When AgAl<sub>2</sub>Au (space group P-1) is calculated with r2SCAN, the lattice constant a is 6.309 Å, the lattice constant b is 6.545 Å, the lattice constant c is 6.574 Å, the density is 8.799 g/cm³, the mean distance to the nearest neighbour is 2.620 Å and the mean distance from Ag to its 11 nearest neighbours is 2.854 Å.
We ran r2SCAN on Bi incorporated on the Ta sublattice (next to 4 Ta and 12 V) in HfTa<sub>3</sub>V<sub>8</sub> (space group P3m1) (11.1% Bi) and found that its lattice constant a is 5.114 Å, its lattice constant c is 8.131 Å, its mean distance from the doped site to its 16 nearest neighbours is 3.051 Å and its change in volume per atom is 1.084 %.
When Br incorporated on the O sublattice in Ba<sub>2</sub>OTe (space group P4/nmm) (1 in 8) is calculated with r2SCAN, the lattice constant a is 5.120 Å, the lattice constant c is 10.19 Å, the mean distance from the doped site to its 5 nearest neighbours is 3.081 Å and the change in volume per atom is 3.364 %.
When Fe incorporated on the Zn sublattice (4-fold site) in tetragonal dizinc titanate (1 in 8) is calculated with HSE06, the lattice constant a is 6.023 Å, the lattice constant c is 8.384 Å, the mean distance from the doped site to its 4 nearest neighbours is 2.003 Å and the change in volume per atom is 0.417 %.
We ran r2SCAN on Al substituting for Ni in Mn5Ni (space group P-62m) (16.7% Al) and found that its lattice constant a is 4.274 Å, its lattice constant c is 3.963 Å, its mean distance from the doped site to its 12 nearest neighbours is 2.520 Å and its change in volume per atom is 0.991 %.
When P substituting for S (next to 3 W) in WMoS2Te2 (space group P21/m) (1 in 8) is calculated with r2SCAN+D3(BJ), the lattice constant a is 6.058 Å, the lattice constant b is 3.268 Å, the lattice constant c is 14.35 Å, the mean distance from the doped site to its 3 nearest neighbours is 2.421 Å and the change in volume per atom is 0.724 %.
We ran r2SCAN on AsGe<sub>2</sub>La<sub>4</sub> (space group I-42d) and found that its lattice constant a is 9.346 Å and its lattice constant c is 9.320 Å.
When MnNi<sub>6</sub>Zn (space group P4/mmm) is calculated with PBEsol, the lattice constant a is 4.973 Å and the lattice constant c is 3.493 Å.
When Li incorporated on the Cu sublattice in Cu<sub>2</sub>O<sub>3</sub>Sr (space group Cmmm) (1 in 12) is calculated with r2SCAN, the lattice constant a is 3.919 Å, the lattice constant b is 11.45 Å, the lattice constant c is 3.513 Å, the mean distance from the doped site to its 4 nearest neighbours is 1.980 Å and the change in volume per atom is -0.397 %.
When Nb<sub>3</sub>Ru (space group Cmcm) is calculated with r2SCAN, the lattice constant a is 6.453 Å, the lattice constant b is 9.084 Å, the lattice constant c is 4.558 Å, the density is 9.441 g/cm³, the mean distance to the nearest neighbour is 2.779 Å and the shortest distance between two atoms is 2.778 Å.
We ran r2SCAN on Cd incorporated on the Ag sublattice (site 1 of 2) in ordered AgTe<sub>0.5</sub>S<sub>1.5</sub> (space group Cc) (1 in 12) and found that its lattice constant a is 6.818 Å, its lattice constant b is 11.66 Å, its lattice constant c is 7.899 Å, its mean distance from the doped site to its 4 nearest neighbours is 2.600 Å and its change in volume per atom is -0.691 %.
We ran r2SCAN on Cu incorporated on the Co sublattice in CoF<sub>6</sub>Sn (space group R-3) (1 in 4) and found that its lattice constant a is 5.155 Å, its lattice constant c is 13.85 Å, its mean distance from the doped site to its 6 nearest neighbours is 2.029 Å and its change in volume per atom is -0.377 %.
When Ti incorporated on the Al sublattice in ordered Ga<sub>0.75</sub>Al<sub>0.25</sub>P<sub>0.75</sub>Sb<sub>0.25</sub> (space group Amm2) (1 in 4) is calculated with r2SCAN, the lattice constant a is 3.939 Å, the lattice constant b is 8.026 Å, the lattice constant c is 11.37 Å, the mean distance from the doped site to its 4 nearest neighbours is 2.510 Å and the change in volume per atom is 0.350 %.
When Y incorporated on the Mg sublattice (3-fold site) in low-pressure magnesium boronitride (1 in 24) is calculated with r2SCAN, the lattice constant a is 3.595 Å, the lattice constant c is 15.80 Å, the mean distance from the doped site to its 3 nearest neighbours is 2.187 Å and the change in volume per atom is 2.113 %.
We ran r2SCAN+D3(BJ) on P incorporated on the S sublattice (site 1 of 3) in ordered W<sub>0.25</sub>Mo<sub>0.75</sub>S<sub>0.75</sub>Se<sub>1.25</sub> (space group Pm) (1 in 6) and found that its lattice constant a is 5.651 Å, its lattice constant b is 3.266 Å, its lattice constant c is 12.62 Å, its mean distance from the doped site to its 3 nearest neighbours is 2.405 Å and its change in volume per atom is -0.778 %.
We ran r2SCAN on Sb incorporated on the P sublattice (next to 1 B) in Al<sub>2</sub>AsBP<sub>2</sub> (space group P3m1) (1 in 18) and found that its lattice constant a is 3.731 Å, its lattice constant c is 9.273 Å, its mean distance from the doped site to its nearest neighbour is 2.215 Å and its change in volume per atom is 1.480 %.
When Ca incorporated on the Mg sublattice in F<sub>6</sub>MgPd (space group R-3) (1 in 4) is calculated with r2SCAN, the lattice constant a is 4.989 Å, the lattice constant c is 13.88 Å, the mean distance from the doped site to its 6 nearest neighbours is 2.213 Å and the change in volume per atom is 3.976 %.
When Al incorporated on the In sublattice in chalcopyrite silver indium disulfide (1 in 8) is calculated with r2SCAN, the lattice constant a is 5.877 Å, the lattice constant c is 11.19 Å, the mean distance from the doped site to its 4 nearest neighbours is 2.273 Å and the change in volume per atom is -1.841 %.
We ran r2SCAN on BiCoCuSn (space group P3m1) and found that its lattice constant a is 4.086 Å, its lattice constant c is 5.168 Å, its density is 10.01 g/cm³, its mean distance to the nearest neighbour is 2.564 Å and its shortest distance between two atoms is 2.497 Å.
When Zn incorporated on the Ti sublattice in dititanium carbide (space group I4<sub>1</sub>/amd) (1 in 16) is calculated with r2SCAN, the lattice constant a is 6.091 Å, the lattice constant c is 8.591 Å, the mean distance from the doped site to its 3 nearest neighbours is 2.236 Å and the change in volume per atom is -0.787 %.
When Ge incorporated on the B sublattice in B<sub>2</sub>O<sub>6</sub>PtSr (space group R-3) (25% Ge) is calculated with r2SCAN, the lattice constant a is 5.004 Å, the lattice constant c is 16.69 Å, the mean distance from the doped site to its 3 nearest neighbours is 1.782 Å and the change in volume per atom is 4.643 %.
When P substituting for S (next to 4 Zn) in Cd2Zn3S5 (space group Cm) (1 in 15) is calculated with r2SCAN, the lattice constant a is 6.821 Å, the lattice constant b is 19.95 Å, the lattice constant c is 3.927 Å, the mean distance from the doped site to its 4 nearest neighbours is 2.326 Å and the change in volume per atom is 0.110 %.
When S incorporated on the O sublattice (site 1 of 4) in CaGa<sub>4</sub>O<sub>7</sub> (space group C2/c) (1 in 14) is calculated with r2SCAN, the lattice constant a is 13.66 Å, the lattice constant b is 9.298 Å, the lattice constant c is 5.621 Å, the mean distance from the doped site to its 2 nearest neighbours is 2.221 Å and the change in volume per atom is 5.579 %.
When tantalum tetratelluride (space group P4/mcc) is calculated with r2SCAN, the lattice constant a is 6.625 Å, the lattice constant c is 6.920 Å, the density is 7.559 g/cm³, the mean distance to the nearest neighbour is 2.891 Å and the mean distance from Te to its 5 nearest neighbours is 3.065 Å. When TaTe4 (P4/mcc) is measured, a = 6.515, c = 6.811 Å (X-ray diffraction).